First-principles data

crystal; space group; case; functional; calculated VBM–CBM gap [eV]; measured
NiNb2As (010) surface; P21/m, monoclinic; 7.2 Å film; r2SCAN meta-GGA; 0.00; -
SmNa3Br6 (11-20) surface; R-3, rhombohedral; 3.7 Å film; HSE06 hybrid DFT; 2.51; -
Pt3Rh (11-20) surface; R-3m, rhombohedral; 8.2 Å film; DFT (PBEsol); 0.00; -
SnO2; P6322, hexagonal; -; HSE06 hybrid DFT; 3.93; SnO2 (rutile, P42/mnm): band gap 3.5 eV
Rh5W (10-10) surface; P-62m, hexagonal; 4.1 Å film; r2SCAN meta-GGA; 0.00; -
FeScSi (100) surface; P4/nmm, tetragonal; 9.7 Å film; HSE12s; 0.00; -
Al8Pd7Ni; R3, rhombohedral; -; r2SCAN meta-GGA; 0.00; -
Rb2CaH4; I4/mmm; -; evGW0@r2SCAN; 6.51; -
Zn4Hg2SSe5; Cm, monoclinic; -; HSE06 hybrid DFT; 1.38; -
Ag4BaSb2; P42/mnm, tetragonal; -; WC; 0.00; -
BaSe3 (001) surface; Cmcm, orthorhombic; 8.8 Å film; HSE06 hybrid DFT; 1.50; bulk BaSe3 (P-421m): band gap 1.6 eV (powder, optical absorption edge)
BiVO4; C2; (100) surface, 6.3 Å film; r2SCAN meta-GGA; 3.56; -